MACE-MPA-0 (machine-learned potential) predicts that PbSi5C3Ge3 (P3m1) has a volume per atom of 17.1 Å³/atom.

DFT (PBEsol) predicts that VWN₂ (Pmn2₁, no. 31) has a volume per atom of 11.1 Å³/atom.

DFT (PBEsol) predicts that ordered BiSbSe₁.₅Te₁.₅ (C2/m, no. 12) has a volume per atom of 30.0 Å³/atom.

r2SCAN meta-GGA predicts that thallium hexafluoroarsenate (R3̄, no. 148) has a volume per atom of 15.2 Å³/atom.

r2SCAN meta-GGA predicts that lonsdaleite-type tin has a volume per atom of 35.3 Å³/atom. In the lab, Sn (I41/amd) shows a volume of 27.06 Å³/atom (298 K, diffraction).

DFT (PBE) gives BaPbSn2O6 (P4/mmm) (-3% uniaxial strain along [110]) a volume per atom of 14.2 Å³/atom.

PBE+D3(BJ) predicts that Hg2O (Pn-3m) has a volume per atom of 23.5 Å³/atom.

DFT (PBE) predicts that zirconium diphosphide (Pnma, no. 62) (uniaxial strain ∥ [010]: +2%) has a volume per atom of 17.0 Å³/atom. When unstrained ZrP2 (Pnma) is measured, the volume is 16.69 Å³/atom (diffraction).

SevenNet-l3i5 (machine-learned potential) gives MgCuZn (Imma, no. 74) a volume per atom of 15.4 Å³/atom.

CHGNet 0.3.0 (machine-learned potential) gives Ti3B2Si (P63/mmc) (+0.8% biaxial strain in the (0001) plane) a volume per atom of 13.2 Å³/atom.

r²SCAN+D3(BJ) predicts that copper(II) chloride (P3̄m1, no. 164) has a volume per atom of 19.7 Å³/atom. When CuCl2 (C2/m) is measured, the volume is 21.92 Å³/atom (diffraction).

MACE-MPA-0 (machine-learned potential) predicts that spinel nickel chromite (Fd3̄m, no. 227) has a volume per atom of 10.7 Å³/atom. Experimentally, it has a volume of 10.24 Å³/atom (302 K, diffraction).

DFT (PBEsol) predicts that ordered Ta₀.₅Nb₀.₅N (P3m1, no. 156) (20 GPa) has a volume per atom of 11.9 Å³/atom.

MACE-MPA-0 (machine-learned potential) gives lithium manganese silicate (Fmm2, no. 42) (under biaxial strain of +1% in the (100) plane) a volume per atom of 11.0 Å³/atom. When unstrained Li2MnSiO4 (Pmn21) is measured, the volume is 10.52 Å³/atom (295 K, diffraction).

DFT (PBEsol) predicts that ordered CuIn₀.₅Ga₀.₅O₂ (P3̄m1, no. 164) has a volume per atom of 12.3 Å³/atom.

DFT (PBEsol) gives K₂BaSnO₄ (C2/m, no. 12) (under biaxial strain of +3.6% in the (100) plane) a volume per atom of 18.1 Å³/atom.

DFT (PBE) gives AuNiCd2Pb2 (F222) a volume per atom of 22.4 Å³/atom.

DFT (PBE) predicts that Hf2Ti3N5 (R-3m) (+2% biaxial strain in the (0001) plane) has a volume per atom of 10.7 Å³/atom.

PET-OMat-S (machine-learned potential) predicts that MnP-type CrP (Pnma) (+0.75% biaxial strain in the (001) plane) has a volume per atom of 12.3 Å³/atom. In the lab, unstrained CrP (Pnma) shows a volume of 12.47 Å³/atom (diffraction).

DFT (PBE) gives Rb6GaAlO6 (Cm) a volume per atom of 20.8 Å³/atom.

rev-vdW-DF2 gives Sn7ZnO8 (Cm) a volume per atom of 17.1 Å³/atom.

vdW-DF2 gives NbPtSe₄ (C2/m, no. 12) a volume per atom of 26.0 Å³/atom.

PET-MAD-S 1.6 (machine-learned potential) gives ordered Cd₀.₅Hg₀.₅Se (P3m1, no. 156) (under biaxial strain of -1.5% in the (112̄0) plane) a volume per atom of 29.0 Å³/atom.

DFT (PBEsol) predicts that NiCoIn (P6₃/mmc, no. 194) has a volume per atom of 13.5 Å³/atom.

PBE+U predicts that BaSrTi2O6 (Pm) (at 2 GPa) (remark: doubtful) has a volume per atom of 12.6 Å³/atom.

MACE-MPA-0 (machine-learned potential) gives ordered Zr₀.₅Ti₀.₅CrN₂ (P2/m, no. 10) a volume per atom of 9.7 Å³/atom.

PET-MAD-S 1.6 (machine-learned potential) gives ZrTi3Si8 (Amm2) (+0.8% uniaxial strain along [010]) a volume per atom of 14.9 Å³/atom.

MACE-MPA-0 (machine-learned potential) predicts that WCo2Cu (P3m1) has a volume per atom of 12.7 Å³/atom.

CHGNet 0.3.0+D3(BJ) (machine-learned potential) gives Cd₂MnS₃ (Imm2, no. 44) (uniaxial strain ∥ [010]: +0.75%) a volume per atom of 23.6 Å³/atom.

DFT (PBEsol) gives GaSc₃O₆ (R3, no. 146) (under biaxial strain of +1% in the (0001) plane) a volume per atom of 11.2 Å³/atom.

PET-OMat-S (machine-learned potential) gives KBaAu2Al2 (Cm) a volume per atom of 26.9 Å³/atom.

DFT (PBEsol) predicts that ordered Ge₁.₅Si₁.₅N₄ (R3̄m, no. 166) (uniaxial strain ∥ [11̄00]: +1.2%) has a volume per atom of 9.2 Å³/atom.